Calculated properties

At the HSE06+D3 level, Mo2Se4Te2W [P3m1] (uniaxially strained by +3.6% along [11-20]) shows an average transverse strain of -0.571 %.
At the TASK level, LiNbO3-type ZnGeO3 [R3c] (at 1.5 GPa) shows an electron effective mass of 0.29 m0.
At the PET-OMAD-S (machine-learned potential) level, Nb5Si3 [I4/mcm] (uniaxially strained by -1.5% along [100]) shows an energy relative to the unstrained structure of 3.263 meV atom⁻¹ and an axial stress under uniaxial loading (tensile positive) of -4.420 GPa.
According to HSE06, CdZn7Se8 [P3m1] has a calculated electronic band gap of 1.98 eV.
According to GLLB-SC, SeTe2Zn3 [C222] (under biaxial strain of +1.5% in the (001) plane, other dimensions fixed) has a hole conductivity effective mass (directional harmonic mean) of 0.276 m0.
As measured, unstrained C2Y (I4/mmm) has a volume of 13.95 Å³/atom (diffraction). According to PBEsol, α-C2Y (uniaxially strained by -2% along [110]) has an average volume per atom of 13.2 Å3/atom.
According to vdW-DF-cx, Bi2CuZr6 [P-62m] has a calculated electronic band gap of 0.00 eV.
At the evGW0@PBEsol level, Br5Cs2OTa [I4mm] shows a calculated electronic band gap of 4.88 eV.